Simulation summary

Measurements on CdTe (P63mc) find a band gap of 1.47 eV (film, UV-Vis absorption). Within HSE06, wurtzite CdTe in P63mc is found to have a theoretical smallest direct gap of 1.438 eV. Within HSE03, the (111) surface plane of antifluorite disodium sulfide (thickness t = 7.5 Å) is found to have a theoretical smallest direct gap of 3.074 eV. Experimentally, ZnO (P63mc) has a band gap of 3.2 eV (300 K). Within PBE+D3+U, wurtzite zinc monoxide is found to have a theoretical smallest direct gap of 1.409 eV. Experimentally, bulk MgSe (zincblende, F-43m) has a band gap of 4.0 eV. Within PBEsol, the (110) surface of zinc-blende MgSe in F-43m (6.3 Å film) is found to have a theoretical smallest direct gap of 2.723 eV. Measurements on SiO2 (P42/mnm) find an optical gap of 8.75 eV (single crystal, 290 K, optical absorption threshold). Within MS2, low cristobalite (silicon(IV) oxide) is found to have a theoretical smallest direct gap of 6.088 eV. Within r²SCAN+rVV10, ordered W₀.₅Mo₀.₅Se₀.₅Te₁.₅ in P2₁/m is found to have a theoretical smallest direct gap of 1.075 eV. When GeSe (Pnma) is measured, the smallest direct gap is 1.52 eV (nanostructure, 4 layers, diffuse reflectance). An ultrathin sheet of alpha-germanium(II) selenide in Pnma (N = 2 layers) was studied in HSE06@PBE, where its theoretical smallest direct gap equals 1.449 eV. CaPbS₂ in R3̄m was studied in PBE, where its theoretical smallest direct gap equals 1.734 eV.